RbO in Immm, No. 71 was studied in rSCAN, where its harmonic average of the effective mass of holes over crystal directions equals 2.670 m0. Within PBEsol, MgPbPAs in I2<sub>1</sub>2<sub>1</sub>2<sub>1</sub>, No. 24 is found to have a heat of formation of -0.09 eV/atom. InClBr<sub>2</sub> in P1, No. 1 was studied in rVV10, where its min. optical phonon freq. at Γ (imag. as negative) equals 51.63 cm⁻¹. Within PBEsol, Sr<sub>2</sub>CaO<sub>2</sub>ClBr in I4mm, No. 107 is found to have a cell volume per atom of 20.6 Å³ per atom. Sr<sub>2</sub>PI in P-3m1, No. 164 was studied in PBEsol (remark: doubtful: two programs disagree under PBEsol), where its mean phonon thermal conductivity κ<sub>ph</sub> at a temperature of 300 K equals 1.146 W m-1 K-1, its κ<sub>lat</sub> ⊥ c at 300 K equals 1.339 W m-1 K-1, its κ<sub>L</sub>,c(300 K) equals 0.760 W m-1 K-1 and its Tr(κ<sub>L</sub>)/3 at 300 K with zero isotopic mass variance equals 1.147 W m-1 K-1. WMoRu<sub>5</sub>Ag in Amm2, No. 38 was studied in SevenNet-0 (machine-learned potential), where its min. optical phonon freq. at Γ (imag. as negative) equals 39.57 cm⁻¹. BeHg<sub>3</sub>Te<sub>4</sub> in P-4m2, No. 115 was studied in PBEsol, where its stiffness matrix element C44 equals 23.60 GPa, its ν (Hill average) equals 0.335, its longitudinal sound velocity v<sub>l</sub> (polycrystalline) equals 3.022 km s⁻¹, its transverse acoustic velocity v<sub>T</sub> in polycrystalline form equals 1.506 km s⁻¹ and its Debye temperature derived from elastic moduli equals 159.9 K. Sn<sub>5</sub>Ge<sub>3</sub>Si<sub>2</sub> in Cm, No. 8 was studied in PBEsol, where its heat of formation equals 0.07 eV/atom. Sr2Au3Si in R-3m was studied in PET-OMat-S (machine-learned potential), where its K<sub>0</sub> equals 58 GPa. PbBe<sub>4</sub>SSe<sub>4</sub> in I-4m2, No. 119 was studied in PET-MAD-S 1.6 (machine-learned potential) (remark: without LO-TO splitting), where its highest Γ-point phonon frequency equals 582 cm⁻¹. Within HSE06, Mg<sub>3</sub>La<sub>3</sub>Cu<sub>2</sub>AuZn<sub>3</sub> in Imm2, No. 44 is found to have a cell volume per atom of 22.0 Å³ per atom. Within LDA, BaSr<sub>2</sub>Zn in P4/mmm, No. 123 is found to have an in-plane ρλ product of 21.52 10⁻¹⁶ Ω m² and a ρλ product along [001] of 19.74 10⁻¹⁶ Ω m². Within r2SCAN, Sn<sub>2</sub>GeSi in C2, No. 5 (+1.2% [100] uniaxial strain) is found to have a cell volume per atom of 27.8 Å³ per atom. Within HSE03, SrCa<sub>2</sub>Zr<sub>3</sub>N<sub>6</sub> in C2/m, No. 12 is found to have a theoretical band gap of 1.16 eV. RuTi<sub>2</sub> in I4/mmm, No. 139 was studied in PET-OMAD-S (machine-learned potential), where its cell volume per atom equals 14.8 Å³ per atom. Within HSE06, La<sub>2</sub>AuGe in Amm2, No. 38 is found to have a K<sub>0</sub> of 65 GPa. V<sub>3</sub>Ni<sub>2</sub> in I4/mmm, No. 139 (-1% [001] uniaxial strain) was studied in PET-OMat-S (machine-learned potential), where its cell volume per atom equals 12.1 Å³ per atom. Mg2Sc6CO in Fm-3m was studied in r2SCAN, where its heat of formation equals -0.92 eV/atom. SrLaS₂F in P4/nmm was studied in PBEsol (remark: without LO-TO splitting), where its highest Γ-point phonon frequency equals 371 cm⁻¹. Within rev-vdW-DF2, Ti<sub>3</sub>N in P6<sub>3</sub>22, No. 182 is found to have a heat of formation of -1.06 eV/atom. Heusler Co<sub>2</sub>MnGa was studied in r2SCAN (remark: without LO-TO splitting), where its highest Γ-point phonon frequency equals 277 cm⁻¹. In the lab, Co2MnGa (Fm-3m) shows a highest zone-centre phonon of 260 cm⁻¹ (film, room-temperature infrared reflectance and transmittance). Within B3LYP, BAl<sub>6</sub>Sb<sub>6</sub>As in R3m, No. 160 is found to have a theoretical band gap of 0.73 eV. SrMgPtGe2 in I-4m2 was studied in PBEsol, where its stiffness matrix element C33 equals 152.2 GPa, its stiffness matrix element C44 equals 53.37 GPa, its direction-averaged ω<sub>p</sub> equals 4.210 eV, its unscreened plasma energy in the basal plane equals 4.397 eV, its free-carrier plasma energy in the c direction equals 3.806 eV and its bulk resistivity × MFP, directional mean equals 19.10 10⁻¹⁶ Ω m². Li6SbAs in P4/mmm (1 + 1 superlattice) was studied in PBEsol, where its harmonic average of the effective mass of holes over crystal directions equals 0.303 m0, its shear modulus (VRH average) equals 30.32 GPa, its E<sub>VRH</sub> equals 71.50 GPa, its ν (Hill average) equals 0.179, its longitudinal sound velocity v<sub>l</sub> (polycrystalline) equals 4.973 km s⁻¹ and its transverse acoustic velocity v<sub>T</sub> in polycrystalline form equals 3.110 km s⁻¹.